Calculated properties

| Formula | Symmetry | System | experimental value | Theory | Remark | Result |
|---|---|---|---|---|---|---|
| BiSb3Se4Te2 | Pm | +2.4% biaxial strain in the (001) plane | - | r2SCAN+D3(BJ) | - | volume 30.1 Å³ per atom |
| ordered Zr0.5Ti0.5O2 | Cm | ε_[010] = +1.6%, uniaxial | - | GLLB-SC | - | mean electron mass 7.39 electron masses |
| ordered In0.5Al0.5N | P3m1 | (0001) plane strained biaxially by -1.5% | - | LDA | - | lowest optical phonon at the zone centre (negative if imaginary) 139.8 cm⁻¹ |
| AuCuIn2Sn4 | P-3m1 | (10-10) plane strained biaxially by -1.6% | - | r2SCAN | - | volume 24.6 Å³ per atom |
| Mo2CoNiP2 | P-62m | +4.5% shear strain between [0001] and [1-100] | - | PBE | - | energy relative to the unstrained cell 9.625 meV/atom; shear stress 5.536 GPa |
| 4H-Cu | - | ε_[11-20] = +1.5%, uniaxial | - | LDA | without LO-TO splitting | top optical phonon 275 cm⁻¹ |
| ordered Si0.5Ge0.5 | Fmmm | - | - | GFN1-xTB (tight binding) | - | volume 24.2 Å³ per atom |
| LaYO3 | P3m1 | at a pressure of 10 GPa | - | PBEsol | - | volume 13.7 Å³ per atom |
| ε-Cu3Sn | Pmmn | (001) plane strained biaxially by -1.5% | unstrained Cu3Sn (Pmmn): volume = 14.05 Å³/atom (diffraction) | LDA | - | volume 13.3 Å³ per atom |
| PdPt2 | P-3m1 | with the lattice vectors of PdNi2 | - | PBEsol | - | density of states within about 0.2 eV of the Fermi level 1.260 states/eV per atom; mean Fermi velocity 4.858 10⁵ m/s |
| Mo2ReS6 | P3m1 | -3% biaxial strain in the (0001) plane | - | PBE+D3(BJ) | - | density of states within about 0.2 eV of the Fermi level 0.298 states/eV per atom; largest spin moment on one atom 0.001 μB; energy relative to the unstrained cell 17.04 meV/atom; mean in-plane stress, positive in tension -5.881 GPa |
| TiO2 | Pnma | +1.5% shear deformation between [100] and [010] | unstrained TiO2 (P42/mnm): electronic permittivity = 6.34 (average over crystal directions); unstrained TiO2 (phase not stated): refractive index = 2.58 | PBEsol | - | lowest optical phonon at the zone centre (negative if imaginary) 30.13 cm⁻¹; mean electronic relative permittivity 4.351; long-wavelength refractive index (mean over directions) 2.086 |